{"formula": "CdGeIn2O5", "sg": "P3m1, #156", "case": "on the lattice of CdGeGa2O5", "xc": "TASK", "hole effective mass m_h* harmonically averaged over directions [m₀]": 1.352}
{"formula": "Sr2Al2O5", "sg": "Immm, #71", "xc": "HSE06", "lattice parameter a [angstrom]": 3.737, "unit-cell edge length b [angstrom]": 6.025, "length of lattice vector c [angstrom]": 15.90, "ρ_calc [g/cm^3]": 2.868, "average distance from each atom to its closest neighbor [angstrom]": 1.870}
{"formula": "MnFe5Tl4", "sg": "P4/mmm", "xc": "PET-OMat-S (machine-learned potential)", "remark": "doubtful: it relaxed to a cell whose proportions differ from the given one's by over 8%", "wavenumber of the lowest-lying optical phonon at the Brillouin zone centre (negative if imaginary) [cm-1]": 25.69}
{"formula": "Cr2MoVN4", "sg": "P-6m2, #187", "xc": "r²SCAN+rVV10", "density of states N(E) averaged over approximately E_F ± 0.2 eV [states/eV per atom]": 0.461}
{"formula": "Fe6Ga2N", "sg": "P4/mmm, #123", "case": "+1.6% biaxial strain in the (001) plane", "xc": "r2SCAN", "density of states N(E) averaged over approximately E_F ± 0.2 eV [states/eV per atom]": 0.602, "electron spin polarization in an energy window around E_F [%]": -51.44, "largest local magnetic moment (spin contribution) [μB]": 2.712}
{"formula": "Sn3Ti2Se7Te3", "sg": "P3m1", "xc": "r²SCAN+rVV10", "average volume per atom [A^3/atom]": 26.6}
{"formula": "KTi2F7", "sg": "Cmmm, #65", "xc": "HSE12s", "largest local magnetic moment (spin contribution) [μB]": 0.811}
{"formula": "Ba5Bi2OSe", "sg": "P4/mmm, #123", "case": "on the lattice of Ba5Bi2OTe", "xc": "TASK", "hole effective mass m_h* harmonically averaged over directions [m₀]": 0.342}
{"formula": "NbP2", "sg": "C2/m, #12", "xc": "SG4", "average volume per atom [A^3/atom]": 15.5}
{"formula": "NbC", "sg": "Fm-3m, #225", "case": "on the lattice of HfC", "lab value": "unstrained NbC (Fm-3m): Poisson's ratio = 0.22 (experiment of Brown et al. 1966); unstrained NbC (NaCl type, Fm-3m): Debye temperature = 740 K (from elastic constants); unstrained NbC (rock salt, Fm-3m): C44 = 150 GPa (single crystal)", "xc": "PBEsol", "elastic stiffness coefficient c44 [GPa]": 150.3, "Poisson's ratio ν_H in the Hill approximation": 0.182, "longitudinal sound velocity v_l (polycrystalline) [km s⁻¹]": 7.595, "transverse elastic wave velocity in the polycrystal [km s⁻¹]": 4.734, "Debye temperature from elastic constants [K]": 673.9}
{"formula": "GePb8C", "sg": "R3m, #160", "xc": "r2SCAN", "formation enthalpy [eV per atom]": 0.57}
{"formula": "Hg2Zn3S4Te", "sg": "R3m", "xc": "r2SCAN", "589 nm reflectivity [%]": 23.71, "index of refraction at 589 nm": 2.830, "Im(ñ) at 589 nm": 0.409, "index of refraction at 193 nm": 2.103, "Im(ñ) at 193 nm": 1.956}
{"formula": "PbZnTe2", "sg": "R3m, #160", "case": "+2% biaxial strain in the (0001) plane", "xc": "DD-r²SCANH", "theoretical E_g^dir [eV]": 1.283}
{"formula": "TiTa2Nb4", "sg": "C2/m, #12", "xc": "PET-OMat-S (machine-learned potential)", "formation enthalpy [eV per atom]": 0.02}
{"formula": "Sc3CoPt2", "sg": "P4/mmm, #123", "case": "at 8 GPa", "xc": "PBEsol", "density of states N(E) averaged over approximately E_F ± 0.2 eV [states/eV per atom]": 0.618, "electron spin polarization in an energy window around E_F [%]": -6.41}
{"formula": "K2CdSnI6", "sg": "R3", "xc": "r2SCAN", "elastic stiffness coefficient c13 [GPa]": 14.38, "elastic stiffness coefficient c33 [GPa]": 20.91, "elastic stiffness coefficient c44 [GPa]": 5.39, "Poisson's ratio ν_H in the Hill approximation": 0.375, "longitudinal sound velocity v_l (polycrystalline) [km s⁻¹]": 2.472, "transverse elastic wave velocity in the polycrystal [km s⁻¹]": 1.105}
{"formula": "HfCoGa2", "sg": "Cmcm, #63", "case": "+2% biaxial strain in the (100) plane, other dimensions held", "xc": "HSE06", "theoretical bandgap energy [eV]": 0.00}
{"formula": "BiFeO3", "sg": "R-3c", "xc": "HSE06", "theoretical bandgap energy [eV]": 2.10}
{"formula": "CSi4", "sg": "Imm2, #44", "xc": "HSE06", "density of states N(E) averaged over approximately E_F ± 0.2 eV [states/eV per atom]": 0.037}
{"formula": "Y3Cu3SeS5", "sg": "P31m, #157", "xc": "r²SCAN+D3(BJ)", "hole effective mass m_h* harmonically averaged over directions [m₀]": 0.674}
{"formula": "Zr3Pt2Si4", "sg": "C2/m, #12", "case": "+1.5% biaxial strain in the (010) plane, other dimensions held", "xc": "r2SCAN", "average distance from each atom to its closest neighbor [angstrom]": 2.528, "shortest Pt–X distance (X in the first shell) [angstrom]": 2.358, "longest Pt bond length in the first coordination shell [angstrom]": 2.623}
{"formula": "In8As7Sb", "sg": "P-4m2", "case": "+3.6% biaxial strain in the (001) plane, other dimensions held", "xc": "PBEsol", "E(ε) − E(0) [meV/atom]": 25.02, "average in-plane stress (tensile positive) [GPa]": 3.572}
{"formula": "VSn", "sg": "P2_13, #198", "case": "on the lattice of VGe", "xc": "HSE06", "density of states N(E) averaged over approximately E_F ± 0.2 eV [states/eV per atom]": 0.327, "Voigt–Reuss–Hill shear modulus [GPa]": 39.28, "polycrystalline Young's modulus (Hill) [GPa]": 113.5, "elastic stiffness coefficient c11 [GPa]": 397.3, "elastic stiffness coefficient c12 [GPa]": 309.9, "elastic stiffness coefficient c44 [GPa]": 36.59}
{"formula": "Ta7Fe", "sg": "I4/mmm, #139", "xc": "PET-OMat-S (machine-learned potential)", "remark": "without LO-TO splitting", "ω_max(Γ) [cm-1]": 180}